Crystal  Space group  Case  Functional  Remark  Result  experimental value
BN  -  diffusion of interstitial Ta, zinc-blende, q = +2, unpaired electrons: 1  RPA+ on HSE06's orbitals  this method missed its lab check  migration barrier (in all three dimensions) 2.36 eV  -
chalcopyrite AgAlSe₂  -  native Ag interstitial, in the growth that favours it most  r2SCAN with HSE06 band edges  -  formation energy with Fermi level at valence band top (charge +1) -0.02 eV; formation energy with Fermi level at valence band top (charge 0) 2.25 eV; formation energy with Fermi level at valence band top (charge -1) 4.77 eV  -
AgBaFTe  P4/nmm  Ag antisite on the Ba site, in the growth that favours it most  r2SCAN+rVV10 with HSE06 band edges  -  formation energy with Fermi level at valence band top (charge 0) 1.44 eV; formation energy with Fermi level at valence band top (charge -1) 1.51 eV; formation energy with Fermi level at valence band top (charge -2) 4.32 eV; formation energy with Fermi level at valence band top (charge -3) 6.96 eV  -
X2 phase O₅SiY₂  -  -  r2SCAN meta-GGA  -  calculated band gap 5.46 eV  optical gap = 6.69 eV (8 K)
CuO₄Y₂  Cmce  (111) surface plane, terminated by half a layer of O, with 2 Y beneath, from the bulk band edges  r2SCAN meta-GGA  -  ionization potential 4.87 eV  -
S₆V₂W  C2/m  -  r2SCAN+rVV10  -  layer spacing in the crystal 6.00 Å; shortest contact between layers 3.45 Å  -
K₂InCl₅·H₂O  Pnma  (210) surface plane, H-terminated, with KClO beneath, from the bulk band edges  r2SCAN meta-GGA  -  electron affinity 2.76 eV  -
Ca₃O₁₂V₄Y  Pm  (100) surface plane, terminated by 2 O, with O beneath  r2SCAN meta-GGA  -  work function 3.64 eV  -
chalcopyrite BCuS₂  -  P substituting for S  HSE06 hybrid DFT  -  transition level above valence band (0/-1) 0.94 eV; transition level below conduction band (0/-1) 1.83 eV  -
ZrTe₂.₂₅S₀.₇₅  P2₁/m  random mixed crystal  r2SCAN+rVV10  -  mixing energy 44.3 meV/atom; interaction parameter 0.315 eV per shared site; density 5.91 g/cm³; volume above Vegard's law 3.9 %  -
La₆O₁₂W  R3̄  La antisite on the W site  HSE06 hybrid DFT  -  transition level above valence band (-2/-3) 0.85 eV; transition level below conduction band (-2/-3) 3.72 eV  -
O₆SnSrTe  P312  N substituting for O, in the growth that favours it most  r2SCAN with HSE06 band edges  -  formation energy with Fermi level at valence band top (charge +1) 2.98 eV; formation energy with Fermi level at valence band top (charge 0) 4.20 eV; formation energy with Fermi level at valence band top (charge -1) 7.23 eV  -